Calculated properties

* sylvite (potassium chloride), (001) biaxial strain, ε = -1.2%: GW (G0W0 from PBE) calculated smallest direct gap 7.922 eV; vs measured: unstrained KCl (rock-salt, Fm-3m): band gap 8.5 eV (approximate)
* FeCoNi2 (space group Pmm2, no. 25), uniaxial strain ε = +1% along [001]: optB86b-vdW total magnetic moment per atom 1.36 Bohr magnetons per atom
* MgCdZn2O4 (space group P1): SevenNet-0 (machine-learned potential) mean atomic volume 14.1 Å³ per atom
* PbGeO2, sheet: PBE unit-cell parameter a 5.097 Å, b-axis lattice constant 5.262 Å, mean nearest-neighbour distance 2.002 Å, thickness t measured between outermost atomic centres 2.721 Å
* GaAlN2 (space group Cm, no. 8): LDA calculated band-gap energy 3.24 eV
* AuAlSSe (space group Cc), on the lattice of AgAlSSe: r2SCAN mean nearest-neighbour distance 2.314 Å, average distance from the Au site to its 4 nearest neighbors 2.777 Å
* zinc germanium nitride (space group P2_1/c, no. 14): PBEsol unit-cell parameter a 5.483 Å, b-axis lattice constant 6.382 Å, cell parameter along the c axis 5.485 Å, ρ_calc 5.747 g/cm^3, mean nearest-neighbour distance 1.898 Å, conventional unit-cell parameter β 91.07 °
* Ga2AlPAs2 (space group P3m1), +1% biaxial strain in the (0001) plane: r2SCAN+D3(BJ)-ATM strain energy per atom 2.460 meV/atom, average in-plane stress (tensile positive) 1.788 GPa
* LuScO2Br2 (space group P4mm, no. 99): PBE+D3(BJ) electron effective mass 2.07 mₑ
* SnGeO3 (space group C2/m), +1.5% biaxial strain in the (001) plane, other dimensions held: r2SCAN+D3(BJ) directionally averaged hole effective mass (harmonic mean) 0.450 mₑ
* Sc5InN6 (space group P2/m, no. 10), (001) biaxial strain, ε∥ = +2.4%, ε⊥ = 0: PBE directionally averaged hole effective mass (harmonic mean) 0.443 mₑ, strain energy per atom 19.54 meV/atom, average in-plane stress (tensile positive) 10.54 GPa
* Ga4Al2N5P (space group P3m1, no. 156): HSEsol calculated band-gap energy 0.00 eV
* MoReSe4 (space group P-6m2, no. 187): SevenNet-0 (machine-learned potential) (remark: doubtful: it includes the strain energy of another functional's geometry) ΔEf -0.39 eV per atom
* K4ZnSb2 (space group C222_1, no. 20): HSE06@PBE calculated smallest direct gap 1.524 eV
* SbAsTa2O8 (space group P1, no. 1): r2SCAN longest O–X distance (X = first-shell neighbor) 2.117 Å
* CdZnSiO4 (space group Pmc2_1, no. 26), under 4 GPa pressure: SevenNet-0 (machine-learned potential) mean atomic volume 10.1 Å³ per atom
* SnSi3O8 (space group Immm, no. 71): PBEsol (remark: doubtful: it includes the strain energy of another functional's geometry) ΔEf -2.37 eV per atom
* shandite-type Rh3Pb2S2: SCAN density of states N(E) averaged over approximately EF ± 0.2 eV 0.482 states/eV per atom
* Cd4Se3Te (space group Pmm2, no. 25): LDA G_VRH 16.07 GPa, E_Hill 43.77 GPa, Poisson's ratio (Voigt–Reuss–Hill average) 0.362, polycrystalline P-wave velocity 3.570 km s⁻¹, isotropic aggregate VS 1.659 km s⁻¹
* Sc4IrCuAl2 (space group R-3m), +1% biaxial strain in the (0001) plane: PBE relative change in the (0001) interplanar spacing -0.471 %
* cerium hexaboride (space group Pm-3m, no. 221): PBE (remark: without LO-TO splitting) maximum zone-center phonon frequency (no LO-TO splitting) 1302 1/cm; vs measured: highest zone-centre phonon 1271 cm⁻¹ (single crystal, 300 K, Raman scattering)
* LiLaTiO4 (space group P4/nmm, no. 129): PBE unit-cell parameter a 3.767 Å, cell parameter along the c axis 12.34 Å, ρ_calc 4.885 g/cm^3, mean nearest-neighbour distance 2.036 Å, shortest La–neighbor distance in the first coordination shell 2.375 Å, longest La–X distance (X = first-shell neighbor) 2.715 Å; vs measured: a = 3.772, c = 12.083 Å (Ruddlesden-Popper type)
* monoclinic indium monoselenide (space group C2/m, no. 12): PET-OMat-S+D3(BJ) (machine-learned potential) lowest q = 0 optical phonon frequency ν_opt (minus sign if imaginary) 39.72 1/cm
* Ta4NbMo3C4 (space group Pm, no. 6): r2SCAN ΔEf -0.49 eV per atom